Simulation summary

NaSbS₂ in P1 was studied in r²SCAN, where its theoretical lowest direct bandgap equals 2.10 eV and its theoretical band gap with SOC equals 1.98 eV. Experimentally, NaSbS2 (alloy, Fm-3m) has a smallest direct gap of 2.0 eV (film, optical absorption). Experimentally, NaSbS2 (monoclinic, C2/c) has a band gap of 1.73 eV (powder, 300 K, UV-Vis diffuse reflectance). SrLaBiTe (strontium lanthanum bismuth telluride) in F4̄3m was studied in HSE, where its theoretical band gap equals 0.71 eV. Cu₁₆In₈Al₈GeS₃₁ in P1 was studied in r2SCANh, where its cell volume per atom equals 19.9 Å^3/atom. Within PET-OMat corrected by r2SCAN, by classical dynamics, Cu12Sb4Se13 in I-43m (element: Cu, temperature: 600, vacancies: 0) is found to have a log₁₀ of the 600 K Cu self-diffusivity D* (defect-free lattice, may be an upper limit) of -7.12 log₁₀ of cm²/s and an Ea for Cu diffusion (perfect lattice, DFT-corrected MLIP-MD) of 0.60 eV. Within r²SCAN, Zr6Sn16TaTcO48 in P-31m is found to have a total magnetic moment per atom of 0.00 Bohr magnetons per atom. Within r²SCAN, RuAs in Pm-3m (remark: the magnetic order is undecided) is found to have a max. atomic moment of 0.32 μ_B, a net magnetization of 0.14 T, a magnitude of the spin polarisation of the Fermi-level density of states of 56 % and an energy by which FM order is favored over the best competing order of 1 meV per magnetic atom. Within r²SCAN, CuBeAlSiPN₅ in C222₁ is found to have a modulus of rigidity of 140 GPa and an E of 349 GPa. Mg₇Ru₂O₉ (magnesium ruthenium oxide) in P3̄1m was studied in r²SCAN, where its theoretical band gap equals 1.38 eV. The (112̄0) surface plane of intermetallic Co₄Zn₃Ga₇ in P6₃/mmc was studied in r2SCAN+rVV10, where its vacuum work function equals 4.25 eV. Within r2SCANh, CuTi₁₅O₃₂ (copper titanium oxide) in C2/m is found to have a theoretical band gap of 0.00 eV. intermetallic ZrPd₂Pt in Cmcm was studied in r²SCAN, where its E_f equals -0.96 eV atom⁻¹. Within HSE, HfZrO₄ (hafnium zirconium oxide) in Pban is found to have a cell volume per atom of 11.1 Å^3/atom. Within HSE, GeSi₇C₈ in P3m1 is found to have a theoretical band gap with SOC of 3.16 eV. Within r2SCANh, Sr₁₆Ti₇IrO₃₁F in P4mm is found to have a cell volume per atom of 13.6 Å^3/atom. PdZr₈As₄Te₈ in R3̄m was studied in r²SCAN, where its cell volume per atom equals 25.3 Å^3/atom. Li₂CaMo₆Se₈ (lithium calcium molybdenum selenide) in P1 was studied in r²SCAN, where its theoretical band gap equals 1.31 eV. Within r²SCAN, the (011̄2) surface plane of Sr₃AlHfTaO₉ in P3c1 is found to have a surface energy per unit area of 1.35 J m⁻². Within r²SCAN, BaTi₆Ta₃C₆O₆ in C2/m is found to have a D_calc of 6.83 g cm⁻³, an energy above the convex hull of competing phases of 40 meV/atom, an E_coh of 7.26 eV atom⁻¹ and a total density of states (TDOS) at EF of 0.17 per eV per atom. The (100) surface plane of GeO₂ in Pbcn was studied in r²SCAN, where its surface energy per unit area equals 1.34 J m⁻². Within DD-r2SCANH with spin-orbit coupling, WSb₂O₆ in P2₁/c is found to have a theoretical band gap of 3.22 eV. Experiment gives WSb2O6 (P-1) a band gap of 2.42 eV (nanostructure, UV-vis absorption edge of a suspension). Hf2In2N in R-3m was studied in r²SCAN, where its total magnetic moment per atom equals 0.00 Bohr magnetons per atom. Within r2SCAN+rVV10, Rh₂IrS₄ (rhodium iridium sulfide) in P1̄ (spin-unpolarized) is found to have a cell volume per atom of 15.9 Å^3/atom. Hf₆Zr₄SnO₂₁ (hafnium zirconium tin oxide) in P1̄ was studied in HSE, where its theoretical lowest direct bandgap equals 3.37 eV. Within r²SCAN, NaGdCd10O8S4 in P1 is found to have an E_f of -1.25 eV atom⁻¹.